α-sodium tetraborate | rVV10 | volume: 11.3 Å^3/atom [experiment: volume 10.13 Å³/atom (diffraction)]
A15 V3Sn | LDA | magnetic moment: 0.00 Bohr magnetons per atom
Cs2CuCl4 (cesium tetrachlorocuprate) in No. 62 | revPBE (remark: in its own antiferromagnetic order) | magnetic moment: 0.00 Bohr magnetons per atom [experiment: Cs2CuCl4 (tetragonal layered, I4/mmm): saturation moment per atom 0.1557 μB (in the basal plane, 2 K, SQUID magnetization)]
c-Zr3N4 in I-43d | OFR2 | volume: 10.9 Å^3/atom [experiment: volume 10.94 Å³/atom (diffraction)]
α-zirconium | OFR2 | effective isotropic shear modulus μ: 40.8 GPa | Young's modulus of a randomly oriented polycrystal: 107 GPa | ν (polycrystalline): 0.314 | C11: 151 GPa | C12: 66.4 GPa | C13: 64.9 GPa [experiment: shear modulus 35 GPa (hcp), Young's modulus 90 GPa, Poisson's ratio 0.323 (298 K, ultrasonic sound velocities), C11 143.4 GPa (hcp, single crystal, 298 K), C12 74 GPa (single crystal), C13 65.3 GPa (single crystal, 298 K)]
elpasolite cesium sodium iron chloride | r2SCAN+rVV10 | spin contribution to the Fe magnetic moment: 4.00 μB [experiment: ordered moment 3.4 μB (for Fe, 1.5 K, neutron powder diffraction)]
InPS4 in No. 82 | HSE06 | calculated direct gap Eg^dir: 3.68 eV [experiment: band gap 3.44 eV]
β-sodium disulfide | vdW-DF2 | enthalpy of formation: -1.03 eV atom⁻¹ [experiment: formation enthalpy -398 kJ/mol (powder, 298.15 K, experimental value quoted from the National Bureau of Standards tables)]
double perovskite Ba2CoWO6, geometry optimized at the r²SCAN+U level | HSE06 (remark: on the structure from r²SCAN+U) | optical permittivity ε_opt: 4.49
lanthanum copper manganese sulfide La4Cu6MnS10 in No. 2 | HSE06+D3 (remark: D3 may have made this false) | calculated direct gap Eg^dir: 2.49 eV
AgAsSe2 in No. 166 | r2SCAN0 | calculated energy band gap: 1.06 eV [experiment: AgAsSe2 (rocksalt (B1), Fm-3m): band gap 0.9 eV]
NaCeP2Se6 in No. 14 | LDA | a-axis lattice constant: 11.808 Å | lattice constant b: 7.545 Å | lattice constant c: 11.410 Å | beta: 111.72 °
C40 niobium disilicide | MS2 | volume: 14.5 Å^3/atom [experiment: volume 14.60 Å³/atom (diffraction)]
B2 ScRh | AM05 | volume: 16.1 Å^3/atom [experiment: volume 16.45 Å³/atom (diffraction)]
Mn2O3 (manganese(III) oxide) in No. 61 | HSE06 | enthalpy of formation: -1.90 eV atom⁻¹ [experiment: formation enthalpy -958 kJ/mol, or -1.99 eV/atom (orthorhombic)]
ErSi (erbium monosilicide) in No. 63 | HSE06 | a-axis lattice constant: 4.224 Å | lattice constant b: 10.416 Å | lattice constant c: 3.778 Å [experiment: a = 4.19, b = 10.35, c = 3.78 Å (diffraction, on the paper's own axes)]